With r2SCAN, we obtain for NiAlGe in F-43m (remark: without LO-TO splitting) a highest Γ-point phonon frequency of 294 cm^-1.

Calculations on monoclinic Ca2MgTe3 in No. 9 with r2SCAN yield a ρ_calc of 3.328 g/cm^3, a mean nearest-neighbor separation of 2.891 Å, a length of lattice vector a of 8.377 Å, a unit-cell edge length b of 14.72 Å, a lattice constant c of 8.292 Å and a β (conventional cell) of 108.1 degrees.

Calculations on MnCo5Ni2 in I4/mmm with r2SCAN+rVV10 yield a mean atomic volume of 11 Å3/atom.

With r2SCAN, we obtain for tetragonal Au5Pt in No. 123 a theoretical VBM–CBM gap of 0.0 eV.

Calculations on tetragonal Fe3Rh4Ge in No. 123 (under 8 GPa pressure) with PBEsol+SOC yield a density of states within about 0.2 eV of the Fermi energy of 0.882 states/eV per atom, a highest spin magnetic moment among all atomic sites of 3.077 Bohr magnetons and a largest magnitude of the atomic orbital moment μL of 0.092 Bohr magnetons.

With AM05, we obtain for rhombohedral ordered Sr0.5Ca0.5O in No. 166 ((11-20) biaxial strain, ε∥ = -4.5%, ε⊥ = 0) a theoretical Eg (direct) of 3.301 eV.

With PET-OMAD-S (machine-learned potential), we obtain for scheelite ZrGeO4 (+1.6% biaxial strain parallel to (100)) an E_strain of 5.750 meV per atom and an average in-plane normal stress (+ tensile, − compressive) of 5.386 GPa.

Calculations on hexagonal Ru3Ni3Ge2Si in No. 189 with HSE06 yield a density of states within about 0.2 eV of the Fermi energy of 0.680 states/eV per atom.

With PBEsol, we obtain for trigonal SrIn2H2 in No. 164 a ρ_calc of 5.657 g/cm^3, a mean nearest-neighbor separation of 2.065 Å, a length of lattice vector a of 4.775 Å, a lattice constant c of 4.747 Å and a mean radius of the first coordination shell around the indium site of 1.889 Å.

Calculations on orthorhombic Nb5Pb in No. 65 with MACE-MPA-0 (machine-learned potential) yield a bulk elastic modulus of 173 GPa.

With PET-OMat-S (machine-learned potential), we obtain for tetragonal ordered Mg0.5Zn0.5O in No. 115 (under 20 GPa pressure) a mean atomic volume of 10 Å3/atom.

Calculations on trigonal AlSbO4 in No. 152 with r2SCAN (remark: without LO-TO splitting) yield a highest Γ-point phonon frequency of 951 cm^-1.

With PBEsol, we obtain for triclinic SnPb7Si4 in No. 1 an E_form of 0.3 eV/atom.

Calculations on monoclinic ZrAuGa in No. 12 with BEEF-vdW yield a theoretical VBM–CBM gap of 0.0 eV.

With r2SCAN, we obtain for hexagonal BaAgSb in No. 187 a C44 of 19.72 GPa, a νH of 0.249, a polycrystalline longitudinal elastic wave velocity vl of 3.525 km s⁻¹, a vt (polycrystal) of 2.038 km s⁻¹ and a Debye temperature from elastic constants of 212.1 K.

With PET-MAD-S 1.6 (machine-learned potential), we obtain for Cs2InGaSe4 in C2 an E_form of -1.1 eV/atom.

Calculations on cubic Li3Al in No. 225 with HSE06 yield a mean atomic volume of 17 Å3/atom.

Calculations on cubic NiCuTe in No. 216 (under 20 GPa pressure) with HSE06 yield a mean atomic volume of 14 Å3/atom.

Calculations on rhombohedral RbYIn2Br6 in No. 146 with SevenNet-0 (machine-learned potential) yield an E_form of -1.5 eV/atom.

Calculations on rhombohedral Al5P2AsSb2 in No. 160 (-1% biaxial strain parallel to (0001)) with HISS+SOC yield a mean atomic volume of 24 Å3/atom.

With HSE06, we obtain for rhombohedral SnGePAs in No. 160 a theoretical VBM–CBM gap of 0.0 eV.

Calculations on chalcopyrite MgSiP2 in No. 122 (+2% [110] uniaxial strain) with PBEsol yield a theoretical VBM–CBM gap of 1.0 eV. Experiment gives unstrained MgSiP2 (chalcopyrite, I-42d) a band gap of 2.34 eV (UV-vis-NIR transmittance).

Calculations on Pt4GaSi in P4/mmm with r2SCAN yield a bulk resistivity × MFP, c direction of 17.23 10⁻¹⁶ Ω m².

Calculations on rhombohedral Ga7P2As4Sb in No. 160 with MACE-MPA-0 (machine-learned potential) yield a polycrystalline shear modulus in the Voigt-Reuss-Hill approximation of 33.54 GPa, an E_VRH of 85.79 GPa, a C11 of 113.7 GPa, a C12 of 40.90 GPa, a C13 of 36.44 GPa and a C33 of 127.6 GPa.